Calculated properties

formula	symmetry	case	measured	method	cell volume per atom [Å3/atom]
ZrOs2	P63/mmc	at 3 GPa	ZrOs2 (P63/mmc) at ambient pressure: volume 16.57 Å³/atom (diffraction)	GGA-PBE	16.8